Computed values

When AuCu3-type YIn3 (space group Pm-3m) is calculated with DFT (r2SCAN), the density is 7.33 g/cc, the ΔE vs. competing phases is -96 meV/atom, the E_coh is 3.36 eV per atom and the N(EF) is 0.49 per eV per atom. We ran DFT (r2SCAN) on lanthanum orthoantimonate (space group Cmc21) (spin polarization neglected) and found that its V/N is 13.6 Å3/atom. We ran DFT (r2SCAN) on the (001) surface of Mo2N (space group I41/amd) and found that its E_surf is 1.96 J/m^2. When BaPd2O4 (space group I41/a) is calculated with DFT (r2SCAN), the V/N is 14.6 Å3/atom. When Pb3Sc5 (space group P63/mcm) is calculated with DFT (r2SCAN) (remark: the magnetic order is undecided), the net magnetic moment μ is 0.06 μB per atom. When PdZn7Ge8As12P4 (space group P1) is calculated with DFT (r2SCAN), the theoretical bandgap is 0.00 eV. We ran DFT (r2SCAN) on RhNiGd (space group Imma) and found that its V/N is 16.5 Å3/atom. When indium vanadate (space group I-4) is calculated with r2SCAN+rVV10, the V/N is 20.8 Å3/atom. Measurements on InVO4 (Cmcm) find a volume of 13.53 Å³/atom (diffraction). When interstitial Ni in Nb3AlC2 (space group P63/mmc) is calculated with DFT (r2SCAN), the binding energy of a single interstitial Ni atom is 0.10 eV, the ΔV on adding one Ni atom is 6.1 Å³ and the difference in total cell magnetic moment (with minus without one interstitial Ni atom) is 0.00 μ_B. We ran r2SCAN+rVV10 on the cubic double perovskite TaYbBa2O6 (3 1 1) surface (remark: may be polar) and found that its E_surf is 1.58 J/m^2. When Sn3NaP3 (space group Pmc21) is calculated with DFT (r2SCAN), the density is 4.16 g/cc, the ΔE vs. competing phases is 3 meV/atom and the E_coh is 3.21 eV per atom. We ran DFT (r2SCAN) on In3Pt2Ba (space group C2/m) and found that its incompressibility is 81 GPa. We ran DFT (r2SCAN) on Zr8C4O3 (space group C2/m) and found that its formation energy is -1.72 eV per atom. When Al2CaP2 (space group R-3m) is calculated with the study of doping limits (r2SCAN, against HSE06's band edges), the lowest Fermi level attainable by p-type doping, referenced to the VBM is -1.08 eV and the EC − EF at the n-type doping limit is -0.118 eV. When Sn2Au3La (space group P6/mmm) is calculated with DFT (r2SCAN), the incompressibility is 88 GPa. When Ca8P5Se (space group I-4) is calculated with r2SCAN+rVV10, the V/N is 23.6 Å3/atom.